CaBaH₄ (Pmn2₁) | PBE+D3(BJ) | theoretical lowest direct band-gap energy E_dir 3.180 eV
Al₂B₂N₃P (P6̄m2) | PBE+D3(BJ) | theoretical lowest direct band-gap energy E_dir 0.840 eV
AuCsF₂ (R3̄m), on the lattice of CsAgF2 | PBEsol+U | theoretical lowest direct band-gap energy E_dir 0.316 eV
ZrTiO₄ (R3̄m), at 3 GPa | DFT (PBEsol) | theoretical lowest direct band-gap energy E_dir 1.883 eV [lab value: ZrTiO4 (alloy, Pbcn) at ambient pressure: band gap = 3.65 eV (diffuse reflectance at room temperature)]
CdPbRb₂Br₆ (P4/mmm) | rVV10 | theoretical lowest direct band-gap energy E_dir 1.885 eV
NbScSr₂O₆ (P4/mmm) | DFT (PBE) | theoretical lowest direct band-gap energy E_dir 0.952 eV
NbTaLi₂O₆ (R3̄) | DFT (PBE) | theoretical lowest direct band-gap energy E_dir 3.026 eV
MoWS₃Te (P3m1), -4.5% biaxial strain in the (0001) plane, other dimensions held | HSE06@PBE | theoretical lowest direct band-gap energy E_dir 1.405 eV
CuBiBr2I2 (P2/m), at 3 GPa | PBE+D3(BJ) | theoretical lowest direct band-gap energy E_dir 0.462 eV
Sc2GaAlO6 (Cm), +1.5% uniaxial strain along [100] | B3LYP | theoretical lowest direct band-gap energy E_dir 4.936 eV
NbLaO₄ (P4̄m2), on the lattice of LuNbO4 | DFT (PBE) | theoretical lowest direct band-gap energy E_dir 1.075 eV [lab value: unstrained NbLaO4 (monoclinic fergusonite, C2/c): band gap = 4.35 eV (powder, UV-vis diffuse reflectance)]
vacancy-ordered double perovskite Cs2SnCl6 (Fm-3m), -1% biaxial strain in the (001) plane | HSE06@PBE | theoretical lowest direct band-gap energy E_dir 3.926 eV [lab value: unstrained Cs2SnCl6 (vacancy-ordered double perovskite, Fm-3m): band gap = 3.9 eV]
Mn₂SrBaO₆ (P6̄m2), spins alternating (0001) planes | MS2 | theoretical lowest direct band-gap energy E_dir 2.810 eV
WPb₃S₆ (Fm3̄m), on the lattice of Ba3WS6 | HSEsol | theoretical lowest direct band-gap energy E_dir 0.256 eV
α-GeTe, +1.2% uniaxial strain along [0001] | HSE06@PBE (remark: doubtful: the step to a band edge, which was taken from another method's bands, may not hold here) | theoretical lowest direct band-gap energy E_dir 0.823 eV
CdTe (P6₄22) | revPBE (remark: doubtful: the gap is so narrow that the bands may be crossed or inverted) | theoretical lowest direct band-gap energy E_dir 0.163 eV [lab value: CdTe (zincblende, F-43m): band gap = 1.56 eV (300 K)]
CdMg3O4 (Cm) | PBE0@PBE | theoretical lowest direct band-gap energy E_dir 4.215 eV
beta-InSe (P63/mmc) | PBEsol0 | theoretical lowest direct band-gap energy E_dir 1.598 eV [lab value: band gap = 1.34 eV (as the energy of the lowest free exciton, at 17 K, by optical absorption, on a single crystal)]
TiZrHfO₆ (P3m1) | DFT (PBE) | theoretical lowest direct band-gap energy E_dir 2.057 eV
zincblende BAs | GW (G₀W₀@PBE) | theoretical lowest direct band-gap energy E_dir 4.103 eV [lab value: smallest direct gap = 4.12 eV (zinc blende, 300 K, spectroscopic ellipsometry)]
GeSiP₂ (P3m1) | optB88-vdW | theoretical lowest direct band-gap energy E_dir 1.157 eV
InCl, freestanding sheet | revPBE | theoretical lowest direct band-gap energy E_dir 2.982 eV
Cd₂SSe (P3m1), at 2 GPa | DFT (r2SCAN) | theoretical lowest direct band-gap energy E_dir 1.273 eV
Mg₂SSe (P4̄m2) | hybrid DFT (HSE06) | theoretical lowest direct band-gap energy E_dir 3.841 eV
Si₂GeSn (P4̄m2), -0.75% biaxial strain in the (001) plane | DFT (LDA) (remark: doubtful: the gap is so narrow that the bands may be crossed or inverted) | theoretical lowest direct band-gap energy E_dir 0.171 eV
SnZn₂GeO₆ (R3), +0.75% biaxial strain in the (0001) plane | HSE06@PBE | theoretical lowest direct band-gap energy E_dir 3.733 eV
Bi2Se3, sheet | revPBE | theoretical lowest direct band-gap energy E_dir 1.312 eV
Pb₂RbPBr₂ (P6̄m2), +1% biaxial strain in the (0001) plane | GW (G₀W₀@PBE) | theoretical lowest direct band-gap energy E_dir 0.557 eV
r-BN (R3m) | B3LYP | theoretical lowest direct band-gap energy E_dir 6.436 eV [lab value: BN (hexagonal (h-BN), P63/mmc): smallest direct gap = 6.45 eV (film, doped, 300 K, photocurrent excitation spectroscopy)]
Hf₂Cu₂RbCsN₄ (I4̄2m), +1% biaxial strain in the (001) plane | DFT (PBE) | theoretical lowest direct band-gap energy E_dir 0.728 eV
MgCd₂Se₃ (P3m1), +1.5% uniaxial strain along [1-100] | DFT (PBE) | theoretical lowest direct band-gap energy E_dir 1.035 eV
NbTaK₂O₆ (R3m) | hybrid DFT (HSE06) | theoretical lowest direct band-gap energy E_dir 3.601 eV